PET-OMat-S (machine-learned potential) run on Ir2 V1 Zn1 in P4/mmm, biaxially strained by -1% in the (001) plane (remark: without LO-TO splitting) finished: ω_max(Γ) = 269 cm-1
DFT-HSE06 run on Pd5 Sb1 Sc1 in P4/mmm (remark: without LO-TO splitting) finished: ω_max(Γ) = 227 cm-1
DFT-PBEsol run on hexagonal niobium diboride, biaxially strained by -0.8% in the (101̄0) plane (remark: without LO-TO splitting) finished: ω_max(Γ) = 842 cm-1
DFT-r2SCAN run on Al1 K1 Se1 Te1 in I2₁2₁2₁ (remark: without LO-TO splitting) finished: ω_max(Γ) = 371 cm-1
DFT-HSE06 run on cobalt monosilicide in Immm, with the lattice vectors of RuSi (remark: doubtful: differences from other cells or methods may come from unequal k-meshes, smearings or other settings; without LO-TO splitting) finished: ω_max(Γ) = 436 cm-1 [expt.: unstrained CoSi (B20 cubic, P213): highest zone-centre phonon 423.4 cm⁻¹ (single crystal, 40 K, inelastic neutron scattering)]
DFT-PBEsol run on beta-Sn in I41/amd, -1.2% uniaxial strain along [100] (remark: without LO-TO splitting) finished: ω_max(Γ) = 133 cm-1 [expt.: unstrained Sn (beta-Sn, body-centred tetragonal, I41/amd): highest zone-centre phonon 125.1 cm⁻¹ (300 K, Raman scattering)]
PET-OMat-S+D3(BJ) (machine-learned potential) run on magnesium telluride in R3̄m (remark: without LO-TO splitting) finished: ω_max(Γ) = 261 cm-1
MEAM (force field) run on SiC in Imm2, at 5 GPa (remark: without LO-TO splitting) finished: ω_max(Γ) = 1217 cm-1 [expt.: SiC (3C (zinc blende), F-43m) at ambient pressure: highest zone-centre phonon 797.5 cm⁻¹ (292 K, FTIR reflectance)]
GFN1-xTB (tight binding) run on Ag1 Pd7 in Fm3̄m (remark: without LO-TO splitting) finished: ω_max(Γ) = 203 cm-1
DFT-PBEsol run on N2 Pd1 Y2 in I4/mmm (remark: without LO-TO splitting) finished: ω_max(Γ) = 601 cm-1
PET-MAD-S 1.6 (machine-learned potential) run on Cd1 Zr5 in P4/mmm (remark: without LO-TO splitting) finished: ω_max(Γ) = 155 cm-1
DFT-r2SCAN run on Mo1 W3 Zr6 in Amm2 (remark: without LO-TO splitting) finished: ω_max(Γ) = 213 cm-1
PET-OMAD-S+D3(BJ) (machine-learned potential) run on Al4 As5 Ga1 in R3m (remark: without LO-TO splitting) finished: ω_max(Γ) = 390 cm-1
PET-MAD-S 1.6 (machine-learned potential) run on B3 In1 N2 Sb2 in P4̄m2 (remark: without LO-TO splitting) finished: ω_max(Γ) = 710 cm-1
DFT-r2SCAN run on Al1 As1 P1 Tl1 in R3m (remark: without LO-TO splitting) finished: ω_max(Γ) = 414 cm-1
r²SCAN+D3(BJ)-ATM run on BaCaOS in P63mc (remark: without LO-TO splitting) finished: ω_max(Γ) = 552 cm-1
DFT-r2SCAN run on LaLuO3 in Pnma, -2% uniaxial strain along [100] (remark: without LO-TO splitting) finished: ω_max(Γ) = 647 cm-1
r²SCAN+D3(BJ) run on Ba3 Lu2 S6 in I4/mmm (remark: without LO-TO splitting) finished: ω_max(Γ) = 365 cm-1
DFT-r2SCAN run on Al1 Ga3 N3 P1 in P3m1 (remark: without LO-TO splitting) finished: ω_max(Γ) = 737 cm-1
DFT-r2SCAN run on Hf1 Mo1 Nb2 in P4/mmm, sheared by +3% between the [001] and [100] axes (remark: without LO-TO splitting) finished: ω_max(Γ) = 223 cm-1
DFT-r2SCAN run on half-Heusler ZrRhBi, biaxially strained by +2% in the (001) plane (remark: without LO-TO splitting) finished: ω_max(Γ) = 188 cm-1
DFT-PBEsol run on aluminum orthophosphate in Cmcm (remark: without LO-TO splitting) finished: ω_max(Γ) = 1173 cm-1
DFT-r2SCAN run on Hg2 Mg1 Se2 Te1 in Cmc2₁ (remark: without LO-TO splitting) finished: ω_max(Γ) = 280 cm-1
PET-MAD-S 1.6 (machine-learned potential) run on Hg1 Mg3 Te8 Zn4 in P3m1 (remark: without LO-TO splitting) finished: ω_max(Γ) = 291 cm-1